DFT results

Formula, Symmetry, Case, Functional, Remark, Result, experiment
Al₂Se₆Zn₃, "R3, #146", "Sn on the Al site (site 1 of 2), 1 in 8", r²SCAN, -, net spin moment of the cell 1 μB; largest spin moment on one atom 0.176 μB, -
Hf₂VZn, "P4/mmm, #123", -, PBEsol, -, volume 17 Å³/atom, -
PSnSr₄, "P4/mmm, #123", "(101) face, 17.4 Å film", WC, doubtful: it includes the strain energy of another functional's geometry, surface energy 0.5 J/m2, -
MoSi2-type AlAu₂, -, "Ge on the Al site, 1 in 16", HSE06, -, substitution energy 1.6 eV, -
CuO, Fm-3m, -, vdW-DF-C09, -, volume 9 Å³/atom, CuO (C2/c): volume = 10.13 Å³/atom (diffraction)
NO₉V₄, "P1, #1", close pair, HSE06+D3(BJ), doubtful: it includes the strain energy of another functional's geometry, interaction energy of the pair (negative for attraction) -0.278 eV, -
Mo₃S₅Te₃Zr, "P3m1, #156", "As on the S site (site 4 of 5), 1 in 20", LDA, doubtful: it includes the strain energy of another functional's geometry, substitution energy 2.2 eV, -
rocksalt CTi, "Fm-3m, #225", "Na on the Ti site, 1 in 16", r²SCAN, -, substitution energy 7.8 eV, -
AlBa₄Zn, "P4/mmm, #123", -, PBEsol, -, density of states within about 0.4 eV of the Fermi level 0.946 states/eV per atom, -
As₂Ca₃PS₃Y₃, "Cm, #8", -, PBEsol, -, shear modulus (Hill average) 46.76 GPa; Young's modulus (Hill average) 114.1 GPa; highest zone-centre vibration of the computed cell 274.9 cm⁻¹; energy of mixing from CaYAsS and CaYPS in the R3m structure 1.067 meV/atom; Poisson's ratio (Hill average) 0.220; longitudinal speed of sound in a polycrystal 5.718 km/s, -
AuCaSnY, "F-43m, #216", "(110) face, 12.9 Å film", PBEsol, -, work function 3.5 eV, -
FeCo4Ni3, Pm, -, r²SCAN, -, volume 11 Å³/atom, -